HfSSe [P3m1], sheet, 1 layer
functional: HSE06@PBE
theoretical lowest direct bandgap: 2.585 eV

ordered ZnSe0.5S0.5 (100) surface [Pmn21, No. 31], film thickness 7.8 Å
functional: HSE06
theoretical lowest direct bandgap: 3.597 eV

InGa3Se4 [Cm], sheet, 1 layer
functional: HSE06@PBE
theoretical lowest direct bandgap: 2.706 eV

ordered AlP0.5Sb0.5 (010) surface [Cm, No. 8], film thickness 6.2 Å
functional: LDA
remark: doubtful: the gap is so narrow that the bands may be crossed or inverted
theoretical lowest direct bandgap: 0.141 eV

LiBeAs (100) surface [P4/nmm, No. 129], film thickness 11.3 Å
functional: PBE
theoretical lowest direct bandgap: 1.635 eV

akimotoite (MgSiO3) [R-3], (11-20) surface, 4.7 Å film
functional: HSE06@PBE
theoretical lowest direct bandgap: 5.759 eV
observed: bulk MgSiO3 (enstatite, Pbca): band gap = 8.8 eV (300 K, normal-incidence specular reflectance)

Sb6SSe2Te6 [Cm, No. 8], nanosheet, 1 monolayer
functional: PBE+D3(BJ)
theoretical lowest direct bandgap: 0.904 eV

Sn2GeSeTe2 (11-20) surface [P3m1, No. 156], film thickness 8.5 Å
functional: PBEsol
theoretical lowest direct bandgap: 0.618 eV

molybdic anhydride-II, nanosheet, 2 ML
functional: HSE06@PBE
theoretical lowest direct bandgap: 4.188 eV
observed: MoO3 (orthorhombic alpha-MoO3, Pnma): smallest direct gap = 3.2 eV (nanostructure, diffuse reflectance spectroscopy)

BeZn2S2Se (010) surface [Imm2, No. 44], film thickness 5.6 Å
functional: PBE0@PBE
theoretical lowest direct bandgap: 4.291 eV

Mg2CdHg2S2Te3 [Cm, No. 8]
functional: HSE06
theoretical lowest direct bandgap: 1.349 eV

AsSbSTe2 [R3m, No. 160], nanosheet, 1 monolayer
functional: PBE+D3
theoretical lowest direct bandgap: 0.948 eV

ordered Ge0.25Si0.75O2 (010) surface [Immm, No. 71], film thickness 9.1 Å
functional: HSE06@PBE
theoretical lowest direct bandgap: 4.799 eV

ordered W0.5Mo0.5Te2 [Pmmn, No. 59], nanosheet, 1 monolayer
functional: optB88-vdW
theoretical lowest direct bandgap: 0.950 eV

ordered Si0.5Ge0.5 (100) surface [C2/m, No. 12], film thickness: 11.9 Å, termination: H
functional: PBEsol
theoretical lowest direct bandgap: 0.834 eV

YAgTe2 [P-421m, No. 113]
functional: HSE06
theoretical lowest direct bandgap: 1.621 eV

gallium sesquioxide, slab cut parallel to the (100) plane, approximately 12 Å thick, with In on the outermost Ga sites
functional: HSE06
theoretical lowest direct bandgap: 3.558 eV

alpha-SnS [Pnma]
functional: LDA
theoretical lowest direct bandgap: 0.978 eV
observed: smallest direct gap = 1.39 eV (alpha-SnS, orthorhombic Pnma, single crystal, 27 K, spectroscopic ellipsometry)

ordered Sc0.5In0.5N [R-3m, No. 166]
functional: HSE03
theoretical lowest direct bandgap: 3.539 eV

γ-phosphorus(V) nitride [Imm2, No. 44]
functional: LAK
theoretical lowest direct bandgap: 4.216 eV

ordered Mg0.8Cd0.2O [Immm, No. 71]
functional: HSE06
theoretical lowest direct bandgap: 4.263 eV

In6Se5S [Cm, No. 8], nanosheet, 2 ML
functional: PBE0@PBE
theoretical lowest direct bandgap: 2.347 eV

Mg4SeTe3 [Cm]
functional: PBE
theoretical lowest direct bandgap: 2.005 eV

aluminium antimonide, slab cut parallel to the (110) plane, ~9 Å thick
functional: SCAN
theoretical lowest direct bandgap: 1.526 eV

alpha-quartz germanium(IV) oxide (0001) surface [P3221, No. 154], film thickness 5.7 Å
functional: PBEsol
theoretical lowest direct bandgap: 2.135 eV
observed: bulk GeO2 (hexagonal, quartz type, P3121): band gap = 6.6 eV

ordered InSe0.5S0.5 [R3m, No. 160], nanosheet, 2 ML
functional: LDA (VWN)
theoretical lowest direct bandgap: 1.049 eV

ZnSnTe3 (11-20) surface [R3m, No. 160], film thickness 8.4 Å
functional: PBE
remark: doubtful: the gap is so narrow that the bands may be crossed or inverted
theoretical lowest direct bandgap: 0.281 eV

diantimony triselenide [Pnma, No. 62]
functional: PBEsol+D3(BJ)
theoretical lowest direct bandgap: 0.828 eV
observed: smallest direct gap = 1.17 eV (orthorhombic, 298 K)

MgCaO2 [R-3m, No. 166]
functional: PBEsol
theoretical lowest direct bandgap: 4.378 eV

ordered Ga0.6Al0.4Sb [R3m, No. 160]
functional: PBE
theoretical lowest direct bandgap: 0.329 eV
observed: Ga0.6Al0.4Sb (alloy, F-43m): band gap = 1.16 eV (300 K, cast ingot, p-type 8.6e17 to 2.8e18 cm-3, optical)

Pb2TeS [R-3m]
functional: WC
theoretical lowest direct bandgap: 0.428 eV

ordered Mg2Si0.5Ge0.5 (11-20) surface [R-3m, No. 166], film thickness 11.2 Å
functional: PBEsol
theoretical lowest direct bandgap: 0.159 eV